First-principles data

AlTaS4 (aluminum tantalum sulfide) in I41md, no. 109 by DFT-PBEsol => atomic volume 19.4 Å³ per atom
ZrTiO4 (zirconium titanium oxide) in I-4m2, no. 119, -0.5% uniaxial strain along [110] by rigid-ion Morse (force field) => lowest optical phonon frequency at Γ (imaginary shown as negative) 209.6 cm⁻¹
Y3GeN3O2 in Fmm2, no. 42 by revTPSS (remark: doubtful: it includes the strain energy of another functional's geometry) => formation energy per atom -1.92 eV/atom
epsilon-Ag3Sn in Pmmn, no. 59 by DFT-PBE => atomic volume 19.4 Å³ per atom [observed: volume 18.49 Å³/atom (diffraction)]
Li2PbIn intermetallic in Fm-3m, no. 225 by DFT-PBE => atomic volume 21.5 Å³ per atom
In4PAs3 in Cmm2 by PET-OMAD-S+D3(BJ) (machine-learned potential) (remark: without LO-TO splitting) => top zone-centre optical mode 325 cm⁻¹
NbW2CN2 in Cm, no. 8, +1.5% biaxial strain in the (001) plane, other dimensions held by PET-MAD-S 1.6 (machine-learned potential) => energy difference ΔE with respect to the unstrained lattice 9.818 meV atom⁻¹, avg. in-plane stress (+ = tension) 9.756 GPa
VGa2 intermetallic in P6222, no. 180 by DFT-PBEsol => ρ 7.224 g/cc, mean nearest-neighbor separation 2.561 Å, a-axis lattice constant 4.819 Å, c lattice constant 6.529 Å, ⟨d⟩ from the Ga site to its 10 NNs 2.709 Å
Pt2HgTe3 (platinum mercury telluride) in P-3m1, no. 164 by MACE-MPA-0 (machine-learned potential) => lowest optical phonon frequency at Γ (imaginary shown as negative) 44.87 cm⁻¹
TaNb2N3 (tantalum niobium nitride) in Cm, no. 8, +0.75% uniaxial strain along [010] by DFT-PBE => calculated Eg 0.00 eV
AgCu2Al3 in P4/mmm by PET-OMat-S (machine-learned potential) => atomic volume 14.5 Å³ per atom
orthorhombic La2Ti2O7 in Cmc21, no. 36 by PET-OMat-S+D3(BJ) (machine-learned potential) => atomic volume 12.7 Å³ per atom [observed: La2Ti2O7 (P21): volume 12.65 Å³/atom (diffraction)]